When Ca2SbTaO6 (I4/m) is calculated with GGA-PBE, the density is 5.696 g/cm³, the mean distance to the nearest neighbour is 2.119 Å, the lattice constant a is 5.777 Å, the lattice constant c is 8.365 Å and the mean distance from the Sb site to its 6 nearest neighbours is 2.262 Å.

When NiAs2O6 (P-31m) is measured, the ordered moment is 2.11 μB (for Ni, neutron powder diffraction). We ran GGA-PBEsol on NiAs2O6 (P-31m) and found that its elastic constant C44 is 68.88 GPa, its largest spin moment on one atom is 1.611 μB, its Poisson's ratio (Hill average) is 0.276, its longitudinal speed of sound in a polycrystal is 7.118 km/s, its transverse speed of sound in a polycrystal is 3.961 km/s and its elastic Debye temperature is 615.1 K.

When cubic Co2AgAl (Fm-3m) is calculated with EAM (force field), the volume is 13.8 Å³ per atom.

When orthorhombic WNbSi4 (Cmme) is calculated with PET-OMAD-S (machine-learned potential), the lowest optical phonon at the zone centre (negative if imaginary) is 117.1 cm⁻¹.

Measurements on unstrained LuAl2 (MgCu2 type, Fd-3m) find a Debye temperature of 384 K (calorimetric, specific heat). We ran GGA-PBE on C15 LuAl2 (at the lattice parameters of ScAl2) and found that its Poisson's ratio (Hill average) is 0.216, its longitudinal speed of sound in a polycrystal is 5.467 km/s, its transverse speed of sound in a polycrystal is 3.291 km/s and its elastic Debye temperature is 412.0 K.

When tetragonal ZnSnO2 (P4mm) is calculated with HSE06@PBE, the theoretical smallest direct gap is 2.520 eV.

We ran PET-MAD-S 1.6 (machine-learned potential) on CsCl-type RuSi (pressure: 6 GPa) (remark: without LO-TO splitting) and found that its top optical phonon is 268 cm⁻¹.

We ran GGA-PBE on tetragonal Pb2ZrTiO6 (P4mm) (remark: doubtful) and found that its mean electron mass is 0.93 electron masses.

We ran r2SCAN meta-GGA on petříčekite (CuSe2) and found that its density of states within about 0.2 eV of the Fermi level is 0.488 states/eV per atom.

When orthorhombic TaMoN2 (Imm2) is calculated with GGA-PBEsol, the lattice constant a is 2.898 Å, the lattice constant b is 11.47 Å, the lattice constant c is 4.919 Å, the density is 12.39 g/cm³, the mean distance to the nearest neighbour is 2.181 Å and the shortest distance from Ta to its first shell of neighbours is 2.176 Å.

We ran MACE-MPA-0 (machine-learned potential) on Al5InGa2Sb2As6 (Pm) (-2% uniaxial strain along [010]) and found that its energy relative to the unstrained cell is 2.467 meV/atom and its uniaxial stress, positive in tension is -1.559 GPa.

When CuI (P4/nmm) is calculated with PBE+D3(BJ), the lowest optical phonon at the zone centre (negative if imaginary) is 26.77 cm⁻¹.